Computed values

Li5HF4 [R-3m]
functional: DFT (PBEsol)
theoretical Eg (direct): 5.621 eV

Mg3AsBr3 [Pm]
functional: r2SCAN meta-GGA
theoretical Eg (direct): 2.135 eV

Rb5AgSOTe [P4mm]
functional: GW (G0W0 from HSE06)
theoretical Eg (direct): 3.341 eV

BaCaHf2O6 [Imm2]
functional: r2SCAN meta-GGA
theoretical Eg (direct): 4.663 eV

BaS3 (barium trisulfide) [Aea2]
functional: HSE06 hybrid DFT
theoretical Eg (direct): 2.192 eV
observed: BaS3 (P-421m): optical gap = 2.6 eV (give or take 0.1, at room temperature, from a Tauc plot of transmittance, on a polycrystalline film)

In2Al2SbAs3 [P-4m2], uniaxial strain ∥ [001]: +1.5%
functional: r2SCAN meta-GGA
theoretical Eg (direct): 0.690 eV

InAlN2 [Pmn2_1], uniaxial strain ∥ [010]: +1.6%
functional: DD-r2SCANH
theoretical Eg (direct): 2.432 eV
observed: Al0.5In0.5N (alloy, wurtzite, P63mc): optical gap = 2.56 eV (film, sputtered on sapphire, degenerate n-type 10^20-10^21 cm-3, Burstein-Moss shifted)

8H-carborundum
functional: HSE06 hybrid DFT
theoretical Eg (direct): 3.853 eV
observed: SiC (3C, F-43m): smallest direct gap = 6.0 eV (298 K)

BeZnSnPbAs4 [I-4]
functional: HISS
theoretical Eg (direct): 0.843 eV

In2P2S2Te5Se [P1], uniaxial strain ∥ [010]: +1%
functional: HSE06 hybrid DFT
theoretical Eg (direct): 1.437 eV

LiZn2GaS4 [I-42m]
functional: DFT (PBEsol)
theoretical Eg (direct): 2.487 eV

BiSeO [I4/mmm], under an applied pressure of 4 GPa
functional: HSE06 hybrid DFT
theoretical Eg (direct): 1.333 eV

Ca6Ge2O [Fm-3m], constrained to the Ca6Sn2O lattice
functional: HSE06 hybrid DFT
theoretical Eg (direct): 0.966 eV

Bi2In2S5O [P1], -2.25% biaxial strain in the (010) plane
functional: DD-PBE0
theoretical Eg (direct): 2.277 eV

Cs2RbZn3H9 [R-3m]
functional: HSE06 hybrid DFT
theoretical Eg (direct): 1.900 eV

ScTlGeBr6 [P312]
functional: HSE06 hybrid DFT
theoretical Eg (direct): 3.756 eV

orthorhombic dicadmium stannate
functional: r2SCAN+rVV10
theoretical Eg (direct): 1.106 eV

ScGaAl2N4 [Pm], biaxial ε∥ = -1%, (100) plane
functional: DD-RSH-CAM
theoretical Eg (direct): 5.050 eV

Sc2InN3 [C2/c]
functional: TASK
theoretical Eg (direct): 2.337 eV

NbFe2Ga [Fm-3m], constrained to the VFe2Ga lattice
functional: DFT (PBEsol)
remark: doubtful: the gap is so narrow that the bands may be crossed or inverted
theoretical Eg (direct): 0.085 eV

SnGeO4 [I-4m2], biaxial ε∥ = -1.6%, (001) plane
functional: TASK
theoretical Eg (direct): 3.574 eV

MgCd2Zn5O8 [P3m1]
functional: SCAN0
theoretical Eg (direct): 2.694 eV

CaIn2PbBr6 [R3], uniaxial strain ∥ [0001]: +3%
functional: HSE06 hybrid DFT
theoretical Eg (direct): 3.917 eV

Cs2TeCl4I2 [I4/mmm], at 1.5 GPa
functional: DFT-LDA
theoretical Eg (direct): 1.512 eV